According to PBEsol+DMFT, Nb substituting for Ta in TaFeCo4 (space group F-43m) (1 in 4) has a largest persistent d-electron local moment in the paramagnet of 2.465 μ_B and a highest instantaneous on-site magnetic moment of the d electrons of 2.714 μ_B. At the r²SCAN+rVV10 level, rock-salt BaTe (space group Fm-3m) shows a volume per atom of 43.2 A^3/atom. Experiment gives BaTe (Fm-3m) a volume of 42.62 Å³/atom (diffraction). According to r2SCAN, NaTlO (space group Pmmn) has a cell length a of 3.462 angstrom, a lattice constant b of 4.502 angstrom and a lattice parameter c of 7.790 angstrom. According to PET-OMat-S (machine-learned potential), neutral hydrogen at an interstitial site (H_i) in CsCdVCl6 (space group P312) (pure-element reservoirs, 27-atom supercell) has an E_form of 0.76 eV. At the r2SCAN level, a neutral Cl vacancy (4-fold site) in Tl3CoCl5 (space group I4/mcm) (36-atom cell) shows a mean outward relaxation of the nearest neighbours around the defect of 0.180 angstrom and a maximum displacement of a host atom from its unrelaxed position of 0.348 angstrom. According to vdW-DF2, ordered Mn8Si0.5Ge0.5 (space group C2/m) has a computed E_g of 0.00 eV. According to PBEsol, the (11-20) surface of InGa4PSb4 (space group R3m) (4.3 Å film) has a surface formation energy of 0.41 J/m2. According to evGW0@r²SCAN, neutral hydrogen at an interstitial site (H_i) in antifluorite Na2Se (space group Fm-3m) (24-atom supercell) has a computed largest eigenvalue gap in the neighborhood of the Fermi level of 2.272 eV and a computed HOMO-LUMO gap of 2.272 eV. At the HISS level, a (010) thin film of IrAsTe (thickness of about 12 Å, with substitution of the outermost Te by S) shows a conduction band minimum below the vacuum level of 4.41 eV. At the TM level, a (11-20)-oriented surface of KYO2 (space group P63/mmc) (8.6 Å thick layer) shows an ionization potential (IP) of 3.04 eV. At the HSE06 level, Pd8GaTe2 (space group P-1) (remark: doubtful: it includes the strain energy of another functional's geometry) shows a formation energy from the elements of -0.56 eV/atom. According to PBEsol, a (110)-oriented surface of BaAgAlH6 (space group F-43m) (8.1 Å thick layer) has a conduction band minimum below the vacuum level of 3.65 eV. At the r²SCAN+rVV10 level, a (110)-oriented surface of NiAl5 (space group P4/mmm) (5.9 Å thick layer) shows a surface formation energy of 1.48 J/m2. At the r²SCAN+D3(BJ) level, a (001)-oriented surface of cryolite-type Na3ScF6 (8.1 Å thick layer) shows a conduction band minimum below the vacuum level of 0.69 eV. At the r²SCAN+D3(BJ)-ATM level, Re substituting for Hg in Cu2HgSiS4 (space group Pmn21) (1 in 4) shows a cell spin magnetic moment of 1 μ_B and a maximum local spin moment of 0.349 μ_B. At the HSE06 level, a (101)-oriented surface of Ta3Nb2Au (space group P4/mmm) (12.6 Å thick layer) shows a workfunction of 3.58 eV.